First-principles data

crystal & space group & theory & remark & result & experiment \\
\hline
Hf$_3$Zr$_3$As$_3$P$_2$N & Cm & r²SCAN+SOC & - & volume 17.9 Å³/atom & - \\
Zn$_2$HgAsI$_3$ & Pm & LDA & - & volume 31.7 Å³/atom & - \\
MgPd$_2$Cu & P4/mmm & PBEsol & without LO-TO splitting & highest zone-center phonon 302 cm-1 & - \\
Mg$_2$SnZn$_2$O$_5$ & R3m & PBEsol & - & lowest optical phonon at the zone centre (negative if imaginary) 14.24 cm⁻¹ & - \\
ditantalum silicide & I4/mcm & r2SCAN & without LO-TO splitting & highest zone-center phonon 434 cm-1 & - \\
LaRhAs & P6$_3$/mmc & SevenNet-l3i5 (machine-learned potential) & - & volume 22.1 Å³/atom & LaRhAs (I41md): volume 21.84 Å³/atom (diffraction) \\
Mo2RuNi & I4/mmm & HSE06 & - & formation energy 0.04 eV/atom & - \\
GaAl$_4$N$_2$P$_3$ & I-4m2 & HSE06 & doubtful & hole mass (harmonic mean over directions) 0.360 m_e & - \\